DFT results

DFT-r2SCAN gives an isolated sheet of ordered GeSe0.25S1.75 (remark: doubtful) an ionization energy of 6.39 eV. DFT-r2SCAN gives PbAl2TiO6 (P4/mmm, no. 123) (remark: doubtful) a mean electron effective mass of 1.23 m_e. GFN1-xTB (tight binding) gives ordered Ge0.5Si2.5N4 (Pm, no. 6) (uniaxial [001] strain of -1.2%) a theoretical band gap of 4.03 eV. DFT-PBE predicts that Sr3Ti2SnO9 (P4/mmm, no. 123) (under biaxial strain of +1.5% in the (001) plane) has a theoretical band gap of 1.76 eV. PET-MAD-S 1.6+D3(BJ) (machine-learned potential) predicts that half-Heusler HfPtGe (F-43m) has a formation energy of -1.06 eV/atom. DFT-PBE gives rock-salt SnS a volume of 24.9 Å³/atom. Experimentally, SnS (Fm-3m) has a volume of 24.39 Å³/atom (diffraction). DFT-r2SCAN predicts that L12 Pd3Fe (Pm-3m, no. 221) has a bulk modulus of 189 GPa. Experimentally, it has a bulk modulus of 183 GPa (atomically ordered cubic (Cu3Au type), high-pressure powder neutron diffraction). PET-OMat-S (machine-learned potential) gives ordered W0.5Mo0.5N (P-3m1, no. 164) (uniaxial [1-100] strain of -4.5%) an energy relative to the unstrained cell of 33.02 meV/atom and a uniaxial stress, positive in tension of -23.50 GPa. vdW-DF-C09 gives MgTiSe3 (P4mm, no. 99) (remark: doubtful: the gap is so narrow that the bands may be inverted) a hole mass (harmonic mean over directions) of 0.616 m_e. MACE-MPA-0 (machine-learned potential) gives MgGeN2 (P3m1, no. 156) (under biaxial strain of -1% in the (0001) plane) a volume of 12.3 Å³/atom. PBE+D4 predicts that rock-salt CdSe (geometry optimized from Pmmn) has a shear modulus (Hill average) of 32.14 GPa, a Young's modulus (Hill average) of 83.05 GPa and an energy relative to the wurtzite structure of 53.77 meV/atom. In the lab, CdSe (P63mc) shows a shear modulus of 15 GPa (polycrystal, 298 K) and a Young's modulus of 42 GPa. SevenNet-0 (machine-learned potential) gives Ti2TaAl3 (Pmmm, no. 47) (under biaxial strain of +2% in the (100) plane) a volume of 16.6 Å³/atom. DFT-PBEsol gives B20 CoSi (P213, no. 198) (under biaxial strain of -0.5% in the (001) plane) an energy relative to the unstrained cell of 0.819 meV/atom and a mean in-plane stress, positive in tension of -2.249 GPa. DFT-r2SCAN predicts that Chevrel-phase Mo6TlSe8 has a formation energy of -0.60 eV/atom. DFT (LDA) gives ZrSi3O8 (R3m, no. 160) (1.5 GPa) a theoretical band gap of 4.55 eV. SevenNet-l3i5 (machine-learned potential) predicts that In3BN4 (P3m1, no. 156) has a formation energy of 0.22 eV/atom. PBE+D3(BJ) predicts that ZnGeN2 (P-6m2) has a volume of 12.8 Å³/atom. In experiments on ZnGeN2 (Pna21), the volume is 11.40 Å³/atom (diffraction). PBEsol+D3(BJ) gives GaAl2N3 (Immm, no. 71) a mean electron effective mass of 0.37 m_e. DFT-HSE06 predicts that CuAlSb4O12 (P2/m) has a theoretical band gap of 0.00 eV. DFT-PBE gives Ge9C (R3m, no. 160) an elastic constant C33 of 155.0 GPa, an elastic constant C44 of 43.65 GPa, a Poisson's ratio (Hill average) of 0.217, a Vickers hardness (empirical estimate) of 6.977 GPa, a longitudinal speed of sound in a polycrystal of 5.014 km/s and a transverse speed of sound in a polycrystal of 3.016 km/s. DFT (LDA) gives Cd3Zn3STe5 (Cm, no. 8) a theoretical band gap of 0.67 eV. DFT-PBE predicts that ordered Sn0.75Ge0.25O2 (Cmmm, no. 65) has a volume of 11.9 Å³/atom. DFT-PBEsol gives CoAgSi2 (Pmn21) (at 6 GPa) a density of states within about 0.2 eV of the Fermi level of 0.386 states/eV per atom. DFT-PBE predicts that MgMnOS (Cm, no. 8) (uniaxial [100] strain of +2.4%) has a lattice constant a of 6.217 Å, a lattice constant b of 3.234 Å, a lattice constant c of 6.219 Å, a density of 3.732 g/cm³, a mean distance to the nearest neighbour of 2.234 Å and a shortest distance from Mn to its first shell of neighbours of 2.285 Å.